Simulation summary

monoclinic SnSi5Ge6 (Cm, monoclinic), neutral missing silicon atom (v_{Si}) (site 2 of 5), 36-atom supercell by DFT (PBE) -> average outward relaxation of the first-neighbor shell around the defect -0.108 angstrom, maximum host-atom displacement Δr_max 0.263 angstrom
trigonal HfZr2Se6 (P-31m, trigonal), 2D sheet, 1 layer thick by PET-OMat-S+D3(BJ) (machine-learned potential) -> E_form -1.2 eV/atom
MoN (P63/mmc) by optB88-vdW -> density of states within about 0.4 eV of the Fermi energy 0.426 states/eV per atom
tetragonal Ni2CdO4 (I4_1/a, tetragonal), cadmium-site lithium (Li_{Cd}), 1 in every 4 substituted by r2SCAN meta-GGA -> density of states within about 0.4 eV of the Fermi energy 0.216 states/eV per atom, spin polarization around the Fermi energy 99.78 %, net spin magnetisation per cell 7 Bohr magnetons, highest spin magnetic moment among all atomic sites 0.814 Bohr magnetons
Ag2F (P-3m1), (10-10) surface, 10.0 Å film by DFT-LDA -> surface energy per unit area 0.9 J/m^2
WMoN2 (P3m1), neutral W vacancy (site 1 of 2), 32-atom cell, from the pure elements by r2SCAN meta-GGA -> formation energy E_f -0.2 eV
cubic ZrN, (110)-oriented surface, film 8.1 angstroms in thickness by LDA (VWN) -> calculated band gap 0.0 eV [expt.: bulk ZrN (Fm-3m): band gap = 0 eV (a metal, no gap)]
tistarite (Ti2O3), (0001)-oriented surface, film 4.6 angstroms in thickness by DFT (PBE) -> work function Φ 3.3 eV [expt.: Ti2O3 (R-3c): work function = 3.9 eV (single crystal, (10-12) face, UHV cleaved)]
orthorhombic CdHg2Te3 (Imm2, orthorhombic), (010)-oriented surface, film 13.8 angstroms in thickness by DFT (PBEsol) -> CBM depth below vacuum 4.5 eV
CaMg2I6 (C2/m), sheet, 2 layers by DFT-LDA -> calculated band gap 3.5 eV
monoclinic Ta4NbMoC6 (Cm, monoclinic) by DFT (PBEsol) (remark: doubtful: the cell and its end members may not have kept one structure) -> ΔE_mix vs. C2/m Ta2MoC3 and C2/m Ta2NbC3 -1.248 meV/atom
tetragonal YFe2Si2 (I4/mmm, tetragonal), (100)-oriented surface, film 7.8 angstroms in thickness by SevenNet-l3i5 (machine-learned potential) -> surface energy per unit area 1.9 J/m^2
trigonal Ga5AlN4P2 (P3m1, trigonal) by DFT (PBE) -> unit cell dimension a 3.413 angstrom, cell parameter along the c axis 17.05 angstrom
tetragonal Cd3Hg2Te5 (I-4m2, tetragonal), (100)-oriented surface, film 6.9 angstroms in thickness by DFT (PBEsol) -> mean distance to the closest neighbouring atom 2.779 angstrom, extent of the slab's atomic coordinates along the surface normal 5.054 angstrom, minimum nearest-neighbour distance 2.767 angstrom
hexagonal ZrS2 (P6_3/mmc, hexagonal), 2D sheet, 1 layer thick by vdW-DF -> cleavage energy 0.3 J/m^2
monoclinic GaAl5Sb6 (Pm, monoclinic) by DFT (PBEsol) -> calculated largest gap near EF 0.805 eV, calculated HOMO-LUMO energy gap ΔEHL 0.805 eV
Sr2ZrTiO6 (I4/m), (100) surface, 5.6 Å film by LDA+U (remark: doubtful: it includes the strain energy of another functional's geometry) -> surface energy per unit area 1.4 J/m^2
triclinic Ge2PbSiN4O2 (P1, triclinic) by MACE-MPA-0+D3(BJ) (machine-learned potential) -> ΘD (elastic) 350.2 K
monoclinic Ga5PAs2Sb2 (Cm, monoclinic), neutral missing gallium atom (v_{Ga}) (site 2 of 5), supercell size: 30 atoms, reference: pure elements by MACE-MPA-0+D3(BJ) (machine-learned potential) -> formation energy E_f 1.8 eV
SrCH2O3Cl (C2/m) by MACE-MPA-0 (machine-learned potential) -> E_form -1.9 eV/atom
triclinic Al2AsSb (P1, triclinic), arsenic-site silicon (Si_{As}) (site 3 of 3), 1 in every 6 substituted by r2SCAN meta-GGA (remark: doubtful: it includes the strain energy of another functional's geometry) -> substitution energy E_sub 2.0 eV
monoclinic IrCoGeSi (P2_1, monoclinic), (001)-oriented surface, film 9.6 angstroms in thickness by DFT (PBE) -> work function Φ 4.7 eV
monoclinic In4AlP5 (Cm, monoclinic), phosphorus-site germanium (Ge_{P}) (site 1 of 5), 1 in every 15 substituted by DFT (PBE) (remark: doubtful) -> net spin magnetisation per cell 0.480 Bohr magnetons, highest spin magnetic moment among all atomic sites 0.032 Bohr magnetons
tetragonal Ba2CaPbTi4O12 (I4mm, tetragonal) by DFT (PBEsol) -> ρ 6.123 g/cc, mean distance to the closest neighbouring atom 2.059 angstrom, unit cell dimension a 5.543 angstrom, cell parameter along the c axis 15.98 angstrom, average distance from Pb to its 12 nearest neighbors 2.769 angstrom, average distance from Ca to its 12 nearest neighbors 2.754 angstrom